Calculated properties

| Crystal | Symmetry | lab value | Theory | Volume [Å³/atom] |
|---|---|---|---|---|
| tetragonal intermetallic ThIrGa3 | No. 107 | - | DFT (r2SCAN) | 19.3 |
| monoclinic lithium osmium oxide Li2OsO5 | No. 8 | - | r2SCAN+rVV10 | 13.1 |
| BaLa4Y5 | P-6m2 | - | DFT (PBE) | 36.0 |
| δ-YH2 | - | volume = 11.71 Å³/atom (diffraction) | DFT (r2SCAN) | 11.7 |
| tetragonal cesium iridium silicide CsIr2Si2 | No. 139 | - | DFT (r2SCAN) | 24.3 |
| Mg6Zr2H | P3m1 | - | DFT (r2SCAN) | 20.7 |
| monoclinic WS2Cl2 | No. 12 | - | r2SCAN+rVV10 | 23.2 |
| Zr3PbH5 | P4/nmm | - | DFT (r2SCAN) | 12.5 |
| tetragonal AcOBr | No. 129 | volume = 22.62 Å³/atom (diffraction) | r2SCAN+rVV10 | 23.0 |
| monoclinic barium copper sulfide BaCu5S4 | No. 8 | - | DFT (r2SCAN) | 18.0 |
| rhombohedral Bi2Hg5Si4F36 | No. 148 | - | HSE06+D3 | 13.4 |
| rhombohedral intermetallic YNi3 | No. 166 | volume = 14.57 Å³/atom (diffraction) | DFT (r2SCAN) | 14.1 |
| monoclinic sodium tantalum telluride NaTaTe2 | No. 11 | - | r2SCAN+rVV10 | 24.9 |
| tetragonal NdMnSbO | No. 129 | - | DFT (r2SCAN) | 20.9 |
| tetragonal cesium barium rhodium germanide CsBaRh4Ge4 | No. 129 | - | DFT (r2SCAN) | 23.3 |
| tetragonal CsHF2 | - | - | r2SCAN+rVV10 | 17.7 |
| RuRhP | Pnma | - | DFT (PBEsol) | 13.0 |
| rhombohedral Ba2MgB6O12 | No. 148 | volume = 11.57 Å³/atom (293 K, diffraction) | r2SCAN+rVV10 | 11.2 |
| hexagonal cesium aluminum fluoride CsAlF4 | No. 189 | volume = 16.12 Å³/atom (diffraction) | DFT (r2SCAN) | 16.0 |
| hexagonal thorium germanide ThGe2 | No. 191 | - | r2SCAN+rVV10 | 22.5 |
| monoclinic silver rhodium bromide Ag3RhBr6 | No. 14 | - | DFT (r2SCAN) | 24.7 |
| trigonal magnesium titanium carbide Mg2Ti2C | No. 164 | - | DFT (r2SCAN) | 16.7 |
| hexagonal intermetallic ThPd3 | No. 194 | - | DFT (r2SCAN) | 18.6 |
| monoclinic ScOF | No. 14 | volume = 11.46 Å³/atom (diffraction) | HSE06+D3 | 11.2 |
| tetragonal intermetallic MgTi3Mo2Cu2 | No. 123 | - | DFT (r2SCAN) | 15.4 |
| triclinic AlHF2 | No. 2 | - | DFT (r2SCAN) | 10.2 |
| V3B2 | P4/mbm | volume = 10.02 Å³/atom (diffraction) | DFT (r2SCAN) | 9.8 |
| tetragonal SrTiO3 | I4/mcm | volume = 11.84 Å³/atom (diffraction) | DFT (r2SCAN) | 11.9 |
| tetragonal potassium silver oxide KAgO | No. 139 | volume = 22.40 Å³/atom (diffraction) | DFT (r2SCAN) | 22.0 |
| LaRhGe | Pnma | - | DFT (PBEsol) | 20.0 |
| HfFeSb | F-43m | - | DFT (r2SCAN) | 19.1 |
| orthorhombic radium scandium oxide Ra2Sc2O5 | No. 46 | - | DFT (r2SCAN) | 17.0 |